Computed values

[PET-MAD-S 1.6 (machine-learned potential)] SnSi7 (space group P3m1), biaxial ε_∥ = +1%, (0001) plane: strain energy = 2.516 meV/atom, average in-plane stress (tensile positive) = 1.783 GPa
[GFN1-xTB (tight binding)] PtCo3Si8 (space group Cmmm) (remark: without LO-TO splitting): ω_max(Γ) = 416 cm^-1
[GGA-PBEsol] willemite-II trisilicon tetranitride, biaxial ε_∥ = -3%, (110) plane: electron band mass = 0.57 m_0 [experiment: Si3N4 (amorphous): electron mass = 0.5 m_e (film, approximate value)]
[GGA-PBEsol] LiZnPS4 (space group I-4): E_f = -0.68 eV/atom
[HSE06] BaSrTi2O6 (BST 50/50) (space group P4/mmm), +2.4% [100] uniaxial strain: calculated lowest direct band-gap energy E_dir = 3.240 eV [experiment: BaSrTi2O6 (alloy, Pm-3m): smallest direct gap = 3.96 eV (film, optical transmittance)]
[PBE+D3(BJ)] SnCSi2O8 (space group C2), +1.5% biaxial strain in the (010) plane: electron band mass = 0.70 m_0
[GGA-PBE] CuPt-ordered AlGaAs2 (space group R3m), -4.5% [0001] uniaxial strain: calculated lowest direct band-gap energy E_dir = 0.321 eV
[HSEsol] HfS2 (hafnium disulphide), sheet: ionization potential (IP) = 7.04 eV
[PBE+U] Mn2LiF5 (space group Cmcm): unit cell dimension a = 4.129 Å, length of lattice vector b = 10.51 Å, c-axis length = 10.46 Å
[LAK] HfVO4 (space group P-4m2), at 3 GPa: calculated energy band gap = 0.00 eV
[GFN1-xTB (tight binding)] Si5GeN8 (space group Pm), biaxial ε_∥ = +2%, (001) plane: directional harmonic mean hole mass ⟨1/m_h*⟩⁻¹ = 1.834 m_0, strain energy = 8.977 meV/atom, average in-plane stress (tensile positive) = 6.151 GPa
[r²SCAN] Sc2AlN3 (space group Immm): modulus of rigidity (Hill average) = 162.9 GPa, isotropic Young's modulus in the Voigt–Reuss–Hill (VRH) scheme = 393.6 GPa, Poisson's ratio (Hill) = 0.208, longitudinal sound speed in the polycrystalline material = 10.26 km/s, transverse elastic wave velocity in the polycrystal = 6.230 km/s
[PET-OMat-S (machine-learned potential)] TiHf3N4 (space group P2_1/m), biaxial ε_∥ = +2.4%, (100) plane: strain energy = 18.59 meV/atom, average in-plane stress (tensile positive) = 10.71 GPa
[GGA-PBE] TiSi (titanium monosilicide) (space group Cmmm), -0.8% [001] uniaxial strain: lowest Γ-point phonon frequency excluding acoustic modes (imaginary reported as negative) = 124.5 cm^-1
[SevenNet-l3i5 (machine-learned potential)] Mo3WTa2 (space group Amm2), shear strain of +4.5% between the [001] and [100] directions: strain energy = 5.692 meV/atom, shear stress = 2.459 GPa
[PBE+U] CoRuSr3O7 (space group I4mm): largest atomic spin magnetic moment = 2.870 μ_B
[PBE+D3(BJ)] GaIn2Sb3 (space group Imm2) (remark: without LO-TO splitting): ω_max(Γ) = 228 cm^-1
[GGA-PBE] OsFeSr2O6 (space group Fm-3m), biaxial ε_∥ = +3%, (111) plane (remark: doubtful): total magnetic moment per atom = 0.63 μ_B/atom
[GGA-PBEsol] CoMnS (space group P4_2/mmc): volume per atom = 13.1 Å3/atom
[LDA] trigonal elemental selenium, at p = 0.5 GPa: volume per atom = 22.8 Å3/atom [experiment: Se (P3221) at ambient pressure: volume = 27.10 Å³/atom (diffraction)]
[PBE+D3(BJ)] BiSbSe3 (space group R3m): volume per atom = 27.2 Å3/atom
[GGA-PBEsol] ZnCd2SeTe2 (space group P3m1), +1.6% equibiaxial strain in (10-10), other strain components zero: strain energy = 4.410 meV/atom, average in-plane stress (tensile positive) = 1.588 GPa
[GGA-PBEsol] Ni2GeSi (space group P2_1), biaxial ε_∥ = +1%, (001) plane: calculated energy band gap = 0.00 eV
[GGA-PBE] Co3ScC (space group Pm-3m): volume per atom = 11.0 Å3/atom
[r²SCAN] anatase iridium dioxide: density of states within about 0.2 eV of the Fermi energy = 0.602 states/eV per atom, ΔE (vs. Pa-3 phase) = 231.5 meV/atom
[GGA-PBEsol] PtCo2Fe (space group Cm), +1.5% [001] uniaxial strain: total magnetic moment per atom = 1.65 μ_B/atom
[GGA-PBEsol] Pb2Cs2Cl3IBr2 (space group Pmm2), biaxial ε_∥ = -1%, (001) plane: volume per atom = 38.7 Å3/atom
[PET-OMAD-S+D3(BJ) (machine-learned potential)] Al3Ga2Sc2N7 (space group Cm), biaxial ε_∥ = -2.4%, (001) plane: volume per atom = 9.0 Å3/atom
[LDA] SnTiS3Se (space group P3m1): total magnetic moment per atom = 0.00 μ_B/atom
[GGA-PBEsol] Co3Pt4Fe (space group P-4m2): volume per atom = 13.0 Å3/atom
[GGA-PBEsol] Al2GaSc2As5 (space group Imm2): electron band mass = 0.89 m_0
[GGA-PBEsol] WTa3C4 (space group R-3m), +2% [0001] uniaxial strain: mean strain normal to the load axis = -0.567 %